Zr3Si3N8 (space group #146) (-0.5% uniaxial strain along [0001]) was studied in PBE, where its avg. transverse strain εT equals 0.151 %. Mn2Te3 (space group #167) (+0.8% biaxial strain in the (0001) plane) was studied in r²SCAN, where its mean density of states in a window of roughly ±0.2 eV centred on EF equals 0.577 states/eV per atom and its maximum spin magnetic moment on a single atom equals 3.553 μ_B. Within LDA, Ba2Hf2N3F3 (space group #115) is found to have a theoretical energy gap of 2.11 eV. Within GLLB-SC, rocksalt LiBr (space group #225) is found to have a theoretical direct band gap of 8.515 eV. Measurements on it find a band gap of 7.9 eV. Within PBEsol, Ag3AuCu2Sn2 (space group #6) (+3% biaxial strain in the (010) plane, other dimensions held) is found to have an average nearest-neighbor distance of 2.775 Å, a shortest Ag–neighbor distance in the first coordination shell of 2.698 Å and a longest Ag–neighbour distance in the first coordination sphere of 3.322 Å. Within LDA+SOC, a 2D sheet of KBiCl4 is found to have a theoretical energy gap of 2.36 eV. body-centered cubic Al was studied in PBE, where its volume equals 16.9 Å³ per atom. When Al (Fm-3m) is measured, the volume is 16.60 Å³/atom (diffraction). Within HSE06@PBE, Mo4SSe3Te4 (space group Pm) (-1.6% uniaxial strain along [010]) is found to have a theoretical direct band gap of 1.350 eV. Within LDA, Sn3Si5 (space group #8) (at 8 GPa) is found to have a cell parameter a of 14.72 Å, a b-axis length of 3.932 Å, a c-axis lattice parameter of 6.844 Å, a density ρ of 4.667 g/cc, an average nearest-neighbor distance of 2.381 Å and an average distance from the Sn site to its 4 nearest neighbors of 2.558 Å. TiGeSiO6 (space group P2) (-2% biaxial strain in the (001) plane) was studied in r²SCAN (remark: doubtful), where its effective mass of electrons equals 3.16 m_e. La2LuAl3O9 (space group #65) (at 1.5 GPa) was studied in PBE, where its effective mass of electrons equals 0.54 m_e. Cd3Zn3STe5 (space group #8) was studied in PET-OMAD-S (machine-learned potential), where its frequency of the lowest Γ-point optical mode (negative values denote imaginary frequencies) equals 28.12 cm-1. OsSe2 (space group #58) (on the lattice of FeSe2) was studied in B3LYP, where its theoretical direct band gap equals 2.284 eV. Within HSE06@PBE, CsRbI8 (space group #7) (+1% biaxial strain in the (001) plane) is found to have a theoretical energy gap of 2.61 eV. delafossite PrCuO2 (+2% uniaxial strain along [1-100], other dimensions held) was studied in PBE, where its theoretical energy gap equals 0.00 eV. SnGePb3 (space group #160) was studied in PET-OMat-S (machine-learned potential), where its volume equals 38.1 Å³ per atom. Within PBEsol, Cd3SeTe2 (space group #8) (+1% uniaxial strain along [001], other dimensions held) is found to have an E(ε) − E(0) of 0.348 meV per atom and a uniaxial tensile stress (negative in compression) of 0.546 GPa. β-Ga2O3 (+3% biaxial strain in the (001) plane) was studied in HSE06@PBE, where its theoretical direct band gap equals 3.132 eV. When unstrained Ga2O3 (β, C2/m) is measured, the smallest direct gap is 4.9 eV (ARPES). Sn3Bi2 (space group P-3m1) was studied in PBE (remark: without LO-TO splitting), where its highest Γ-point phonon frequency equals 102 cm-1. Ga2NAs (space group #156) (+1% biaxial strain in the (10-10) plane) was studied in PBE, where its mean density of states in a window of roughly ±0.2 eV centred on EF equals 0.150 states/eV per atom, its E(ε) − E(0) equals 1.784 meV per atom, its average in-plane normal stress (+ tensile, − compressive) equals 1.627 GPa and its average band velocity magnitude at EF equals 4.422 10⁵ m/s. MnCo2NiB2 (space group Cm) was studied in PET-OMat-S (machine-learned potential), where its frequency of the lowest Γ-point optical mode (negative values denote imaginary frequencies) equals 116.0 cm-1. Within AM05, ScNbC2 (space group #166) (-0.5% biaxial strain in the (0001) plane) is found to have a D(EF) of 0.162 states/eV per atom and an average band velocity magnitude at EF of 5.562 10⁵ m/s. Within PBE, orthorhombic NiGe (space group #62) (-0.75% biaxial strain in the (001) plane) is found to have a cell parameter a of 5.358 Å, a b-axis length of 3.458 Å, a c-axis lattice parameter of 5.892 Å, a density ρ of 7.990 g/cc, an average nearest-neighbor distance of 2.350 Å and a shortest Ni–neighbor distance in the first coordination shell of 2.350 Å. In the lab, NiGe (Pnma) shows a = 5.4, b = 3.45, c = 5.85 Å (powder, X-ray diffraction, on the paper's own axes). Mn3Ni3SbP2 (space group #174) (+2.4% biaxial strain in the (0001) plane) was studied in LDA, where its total magnetic moment per atom equals 0.73 μB per atom. Ba2FeNbO6 (space group P4/mmm) (+0.75% biaxial strain in the (001) plane) was studied in PBEsol, where its cell parameter a equals 4.023 Å, its c-axis lattice parameter equals 8.200 Å, its density ρ equals 6.499 g/cc, its average nearest-neighbor distance equals 2.144 Å, its shortest O–neighbor distance in the first coordination shell equals 1.956 Å and its longest O–neighbour distance in the first coordination sphere equals 2.144 Å. Within PW91, ScInN2 (space group #123) (remark: doubtful) is found to have a directional harmonic mean hole mass ⟨1/mh*⟩⁻¹ of 0.529 m_e. Within PBE+D3(BJ), Ga3B3N5Sb (space group #156) is found to have a mean density of states in a window of roughly ±0.4 eV centred on EF of 0.093 states/eV per atom. TiTaCu2 (space group #25) was studied in EAM (force field) (remark: doubtful: it relaxed to a cell whose proportions differ from the given one's by over 8%; without LO-TO splitting), where its highest Γ-point phonon frequency equals 265 cm-1. B2 NiMn (on the lattice of NiTi) was studied in PBEsol, where its average nearest-neighbor distance equals 2.572 Å and its average distance from the Mn site to its 8 nearest neighbors equals 2.572 Å. ScGaN2 (space group #156) (on the lattice of ScAlN2) was studied in GW (G0W0@PBE), where its theoretical direct band gap equals 3.343 eV. fluorite-type BaF2 was studied in WC, where its frequency of the lowest Γ-point optical mode (negative values denote imaginary frequencies) equals 182.6 cm-1. Within PET-OMat-S (machine-learned potential), MgMo4Al (space group #12) (-1.2% biaxial strain in the (001) plane) is found to have a volume of 16.0 Å³ per atom.